Simulation summary

crystal & space group & system & functional & remark & result & expt. \\
\hline
CoTe & P63/mmc & (11-20) surface, 5.9 Å film & PET-OMat-S (machine-learned potential) & - & γ_surf 0.59 J m-2 & - \\
NbSSe & P-3m1 & sheet, 3 layers & DFT-LDA & doubtful & E_vac − EF 6.10 eV & - \\
TiMoGe2 & P-6m2 & (010) surface, 6.1 Å film & r2SCAN meta-GGA & doubtful: it includes the strain energy of another functional's geometry & γ_surf 1.65 J m-2 & - \\
In4AsP2Sb & I-42m & - & HSE06 hybrid DFT & - & computed E_gap 0.69 eV & - \\
(11-20)-oriented Zr2AlC MAX phase surface & - & 4.9 Å thick film & DFT (PBE) & - & E_vac − EF 2.98 eV & - \\
Cs4HfZrIBr11 & Cm & - & PET-OMat-S+D3(BJ) (machine-learned potential) & - & shear sound speed (polycrystalline) 1.100 km s⁻¹; elastic Debye temperature θD 110.0 K & - \\
beta-AlCo & - & - & MS2 & doubtful: it includes the strain energy of another functional's geometry & mixing enthalpy (reference states: Al and Co, both in space group Fm-3m) -572.5 meV per atom & - \\
hexagonal GaS & - & isolated sheet, 2 layers thick & PBE+D3 & - & IP 5.99 eV & GaS (P63/mmc): ionisation energy = 6.5 eV (ultraviolet photoemission in ultrahigh vacuum) \\
Hf4C3N & Pm-3m & neutral O_{i}, cell size N_atoms = 32 & DFT-LDA & - & DOS near EF (about ±0.4 eV) 0.178 states/eV per atom & - \\
chalcopyrite-type NaPN2 & - & - & GW (G₀W₀@PBE) & - & computed E_gap 6.48 eV & - \\
(100)-oriented AgPt3Au2 surface & C2 & 9.3 Å thick film & r2SCAN meta-GGA & - & DOS near EF (about ±0.2 eV) 0.731 states/eV per atom & - \\
Ru2P & Fm-3m & - & MACE-MPA-0 (machine-learned potential) & - & average volume per atom 14.3 Å^3/atom & Ru2P (Pnma): volume = 13.09 Å³/atom (diffraction) \\